Computed values

At the PET-OMat-S (machine-learned potential) level, Cs2CuNiCl6 (P-3m1) shows a lowest q = 0 optical phonon frequency ν_opt (minus sign if imaginary) of -140.3 cm-1.

At the DFT (PBEsol) level, In4BAs3Sb2 (R3m, No. 160) (+0.5% biaxial strain parallel to (11-20)) shows a volume of 27.5 Å³ per atom.

At the DFT (r2SCAN) level, SrPbHf2O6 (Pmma, No. 51) (Pmma chemical order, 67% hetero-pairs) shows a ρ of 9.067 g cm⁻³, an average distance from each atom to its closest neighbor of 2.174 Å, a lattice parameter a of 8.134 Å, a b lattice parameter of 5.791 Å and a length of lattice vector c of 5.816 Å.

According to CHGNet 0.3.0 (machine-learned potential), VTaSiC3 (P3m1, No. 156) ([1-100] axis strained uniaxially by +1%) has an energy difference ΔE with respect to the unstrained lattice of 0.395 meV per atom and an applied uniaxial stress (σ > 0 for tension) of 1.149 GPa.

According to DFT (PBEsol), MoCoCu2 (P4/mmm, No. 123) (remark: doubtful) has a magnetization M of 0.14 μB per atom.

At the rMGGAC level, HfZr4Zn (P4/mmm, No. 123) (+1.5% biaxial strain parallel to (100)) shows a density of electronic states g(E) within roughly 0.2 eV on either side of the Fermi level of 1.124 states/eV per atom.

According to PET-OMat-S (machine-learned potential), Y2Co5Sb2 (P4/mmm, No. 123) (remark: without LO-TO splitting) has a highest phonon wavenumber at q = 0 (without LO–TO splitting) of 279 cm-1.

According to SevenNet-l3i5 (machine-learned potential), MoCo7 (P-6m2, No. 187) has a bulk modulus of 194 GPa.

At the rev-vdW-DF2 level, PbFBr (C2/m, No. 12) shows a mean first-shell distance ⟨R⟩ for the Pb site of 2.388 Å.

According to hybrid DFT (HSE06), ordered Ga0.6In0.4P0.4Sb0.6 (I-4m2, No. 119) has a computed band gap of 0.34 eV.

According to r²SCAN+rVV10, C18H12N4 (P-1, No. 2) (+1.5% biaxial strain parallel to (001)) has a computed minimum direct energy gap of 1.825 eV.

According to hybrid DFT (HSE06), ordered Sr0.5Ca0.5Ti2O5 (P1, No. 1) (-2% biaxial strain parallel to (100)) has a lattice parameter a of 5.740 Å, a b lattice parameter of 5.595 Å, a length of lattice vector c of 7.213 Å, a ρ of 3.911 g cm⁻³, an average distance from each atom to its closest neighbor of 1.869 Å and a shortest Ti–neighbor distance in the first coordination shell of 1.778 Å.

According to DFT (PBEsol), AgNaZnSiTe4 (I-4) has a volume of 30.7 Å³ per atom.

According to SG4, Ca2Ni2O5 (P4/mmm, No. 123) has a volume of 11.0 Å³ per atom.

At the SevenNet-l3i5 (machine-learned potential) level, Ca2PtCuAl4 (Amm2, No. 38) (constrained to the Ba2PtCuAl4 lattice) shows a Voigt–Reuss–Hill shear modulus of 11.41 GPa, an aggregate Young's modulus Y (VRH) of 28.04 GPa, a ν_VRH of 0.228, an aggregate compressional wave velocity V_P of 2.918 km s⁻¹, an aggregate shear-wave velocity V_S of 1.732 km s⁻¹ and a Θ_D (elastic) of 197.0 K.

At the SevenNet-0 (machine-learned potential) level, VNiBi (P6_3/mmc, No. 194) (remark: not the ground state) shows a bulk modulus of 108 GPa.

At the SevenNet-l3i5 (machine-learned potential) level, RuRhCo2Al4 (I4/mmm, No. 139) (+1.5% biaxial strain parallel to (001)) shows an energy difference ΔE with respect to the unstrained lattice of 4.813 meV per atom and a mean in-plane stress (negative in compression) of 3.996 GPa.

According to HSE06+D3, ordered SbScSe1.5Te1.5 (R3m, No. 160) (-1.5% biaxial strain parallel to (0001)) has a computed minimum direct energy gap of 1.073 eV, an energy difference ΔE with respect to the unstrained lattice of 4.157 meV per atom and a mean in-plane stress (negative in compression) of -1.587 GPa.

In experiments on La4Ti3O12 (R-3) at ambient pressure, a = 5.561, c = 26.24 Å (diffraction). According to hybrid DFT (HSE06), La4Ti3O12 (R-3) (at 6 GPa) has a lattice parameter a of 5.491 Å, a length of lattice vector c of 25.77 Å, a ρ of 6.597 g cm⁻³, an average distance from each atom to its closest neighbor of 2.000 Å, a shortest O–neighbor distance in the first coordination shell of 1.845 Å and a first-shell O bond distance (max.) of 2.069 Å.

According to DFT (PBEsol), PtFePdNi (P2/m, No. 10) has a bulk modulus of 224 GPa.

At the DFT (PBEsol) level, ordered PbMgS0.5Se1.5 (P4mm, No. 99) shows an electron effective mass m* of 0.23 m0.

According to EAM (force field), Ag9Cu (C2/m) has a Voigt–Reuss–Hill shear modulus of 30.85 GPa, an aggregate Young's modulus Y (VRH) of 84.57 GPa, a ν_VRH of 0.370, an aggregate compressional wave velocity V_P of 3.805 km s⁻¹, an aggregate shear-wave velocity V_S of 1.726 km s⁻¹ and a Θ_D (elastic) of 227.2 K.

According to DFT (PBEsol), RuPtAg2Al4 (P4mm, No. 99) has a bulk modulus of 147 GPa.

At the DFT (r2SCAN) level, Cr3Ge (Pm-3n) shows a formation energy per atom of 0.08 eV per atom.